Compound; Space group; Functional; Lattice constant a [Å]; Lattice constant b [Å]; Lattice constant c [Å]; Density [g/cm³]; Mean distance to the nearest neighbour [Å]; Β of the conventional cell [°]; observed
fergusonite TaYO4; C2/c; r2SCAN; 6.997; 10.97; 5.067; 7.513; 1.965; 130.7; "b = 10.931 Å (powder X-ray diffraction, on the paper's own axes); TaYO4 (phase not stated): density = 7.5 g/cm³ (Nb-activated phosphor)"